Computed values

According to r2SCAN, Ba4Pd2TeS (space group Imma) has a computed band gap of 0.7 eV.
According to evGW@r2SCAN, SiC2N4 (space group Pn-3m) (remark: doubtful: the step to a band edge, which was taken from another method's bands, may not hold here) has a computed band gap of 7.0 eV.
According to PBEsol+D3(BJ), a (100)-oriented surface of NpAsS (space group P4/nmm) (thickness t = 3.8 Å) has a computed band gap of 0.0 eV.
At the PBEsol+DMFT level, a (10-10)-oriented surface of TaCrN (space group P31m) (thickness t = 8.7 Å) shows a computed band gap of 0.0 eV.
At the BEEF-vdW level, a (111)-oriented surface of Pd6Zn2B (space group Fm-3m) (thickness t = 9.1 Å) shows a computed band gap of 0.0 eV.
At the HISS level, a (010)-oriented surface of Cd5ZnO6 (space group C2/m) (thickness t = 14.7 Å) shows a computed band gap of 1.5 eV. Experiment gives Cd5ZnO6 (alloy, Fm-3m) a band gap of 1.09 eV (film, ARPES).
At the rev-vdW-DF2 level, a (110)-oriented surface of HfTi2Se (space group Cmcm) (thickness t = 9.9 Å) shows a computed band gap of 0.0 eV.
According to HSE06, Ca3LaGe2 (space group Pmc21) has a computed band gap of 0.0 eV.
At the HSE06 level, the (100) surface of CuInTe2 (space group Pmn21) (4.4 Å film) shows a computed band gap of 1.5 eV. Measurements on bulk CuInTe2 (chalcopyrite, I-42d) find a band gap of 0.95 eV (298 K).
At the r2SCAN level, a (110)-oriented surface of BaPo (space group Fm-3m) (thickness t = 7.5 Å) shows a computed band gap of 1.1 eV.
At the HSEsol level, Hf3TiS2Se6 (space group C2) shows a computed band gap of 0.8 eV.
At the WC level, Pb3SeTe2 (space group Immm) shows a computed band gap of 0.5 eV.
According to r2SCAN, a (110)-oriented surface of RuCoCu2 (space group P4/mmm) (thickness t = 5.3 Å) (remark: doubtful: the cell isn't fully relaxed) has a computed band gap of 0.0 eV.
According to HSE06+D3, a sheet of InGaSeTe (space group P63mc) (1-layer) has a computed band gap of 2.4 eV.
According to HISS, ScPdP (space group Pnma) has a computed band gap of 0.0 eV.
At the r2SCAN+rVV10 level, a sheet of HfZr2TiS8 (space group Pm) (2-layer) shows a computed band gap of 0.9 eV.
According to HSE06, a (010)-oriented surface of Mg2GaGe (space group P21/m) (thickness t = 4.0 Å) has a computed band gap of 0.2 eV.
At the HSE06 level, a (100)-oriented surface of Au2Al (space group Pnma) (thickness t = 13.6 Å) shows a computed band gap of 0.0 eV. When bulk Au2Al (phase not stated) is measured, the band gap is 0 eV (metallic, no gap).
According to HSE06, CaNbO3 (space group R3c) has a computed band gap of 0.0 eV.
According to HSE06, ZrIn2Ga (space group I4/mmm) has a computed band gap of 0.0 eV.
At the r2SCAN+SOC level, HfZr2 (space group P6/mmm) shows a computed band gap of 0.0 eV. Experimentally, HfZr2 (phase not stated) has a band gap of 0 eV (a metal, no gap).
At the HSE06 level, Zr4GeSi (space group P4/mcc) shows a computed band gap of 0.0 eV.
At the mBEEF level, a (101)-oriented surface of Ca2MgCu4 (space group I4/mcm) (thickness t = 15.0 Å) shows a computed band gap of 0.0 eV.
At the r2SCAN level, a (001)-oriented surface of BiO2 (space group C2/c) (thickness t = 6.6 Å) shows a computed band gap of 0.0 eV. Measurements on bulk BiO2 (C2/c) find a band gap of 2.0 eV (powder).